DFT results

We ran r2SCAN+U on NaCrF₆ in #148 (species: CrF5) and found that its energy to give off solid CrF5 is 0.68 eV per formula unit of CrF₅ and its weight fraction released as CrF₅ in the first step is 77.8 %.
When LaAuAl in #189 is calculated with r²SCAN, the volume is 23 Å3/atom.
We ran a Pourbaix diagram (r2SCAN+rVV10, with tabulated energies of ions and oxides) on Cs2Cd3Se4 in Ibam and found that its maximum fraction of atoms other than O and H dissolved or released as gas at pH 7 between −0.7 and 0.7 V is 100 %, its volume ratio of oxygen-containing solid products to the parent phase at its least stable potential between −0.7 and 0.7 V at pH 7 is 0.0 and its largest thermodynamic driving force for aqueous decomposition at pH 7 over the −0.7 to 0.7 V potential window is 0.60 eV atom⁻¹.
We ran GGA-PBE on Pb₄O(SO₄)₃ in #82 and found that its heat of formation is -1.3 eV atom⁻¹.
When Li2CoTcO4 in P-1 is calculated with r2SCAN+U, the heat of formation is -1.8 eV atom⁻¹.
When Sr2Cu2O5 in P4/mmm is calculated with GGA-PBEsol, the density ρ is 5.80 g cm⁻³ and the N(E_F) is 0.63 per eV per atom.
When GdZrNbB₆ in #194 is calculated with r²SCAN, the max. atomic moment is 6.93 Bohr magnetons, the μ_0M_s is 0.86 T, the unsigned degree of spin polarisation at E_F is 13 % and the ferromagnetic stabilization energy relative to the lowest competing magnetic order is 3 meV per magnetic atom.
When Na₇Cu₂F₁₁ in #2 is calculated with r²SCAN, the net spin moment is 0.0 μB/atom.
We ran DFT-LDA on ordered CaIn₀.₅Ga₁.₅P₂ in #156 and found that its net spin moment is 0.0 μB/atom.
When sodium metavanadate in #99 is calculated with r²SCAN, the net spin moment is 0.0 μB/atom.
We ran r2SCAN+rVV10 on molybdenum triiodide in #193 and found that its net spin moment is 0.0 μB/atom.
When Ni₄ZnP₃ in #6 is calculated with r²SCAN, the heat of formation is -0.4 eV atom⁻¹.
We ran GGA-PBE on Sr₂AuSb in #225 and found that its net spin moment is 0.0 μB/atom.
We ran r²SCAN on potassium tungstate in #12 and found that its heat of formation is -2.4 eV atom⁻¹. Experimentally, K2WO4 (C2/m) has a formation enthalpy of -2.3417 eV/atom (monoclinic, 298 K).
We ran r²SCAN on Sr₃Fe₂O₅I₂ in #139 and found that its max. atomic moment is 3.59 Bohr magnetons, its μ_0M_s is 0.00 T and its ferromagnetic stabilization energy relative to the lowest competing magnetic order is -366 meV per magnetic atom.
When PdCuAuZn in #129 is calculated with r²SCAN, the volume is 14 Å3/atom.
When Rb₂AuSb in #63 is calculated with r²SCAN, the net spin moment is 0.0 μB/atom.
We ran r2SCAN+U on VO in R3m and found that its μ_0M_s is 0.00 T and its ferromagnetic stabilization energy relative to the lowest competing magnetic order is -389 meV per magnetic atom.
When Cs2CoAuF6 in I4/mmm is calculated with r2SCAN+U, the density ρ is 5.78 g cm⁻³ and the energy above the convex hull of competing phases is 98 meV/atom.
We ran r²SCAN on Na2SnF6 in Fddd and found that its heat of formation is -2.9 eV atom⁻¹.
We ran PBEsol+DMFT at 600 K on Tl₂MnSe₄ in #122 (double counting: following, kelvin: 600) and found that its magnetic-ion PDOS normalized to the total DOS at the poorer DMFT gap edge (0 when the gap is absent or determined by a wide band) is 4 %.
When RbMnCrSe₂ in #119 is calculated with r²SCAN, the energy above the convex hull of competing phases is 24 meV/atom.
We ran r²SCAN on NaCo₂CrS₄ in #156 and found that its max. atomic moment is 2.75 Bohr magnetons, its μ_0M_s is 0.00 T and its ferromagnetic stabilization energy relative to the lowest competing magnetic order is -110 meV per magnetic atom.
We ran r2SCAN+D4 on GeH2Br2 in C2/c and found that its heat of formation is -0.3 eV atom⁻¹.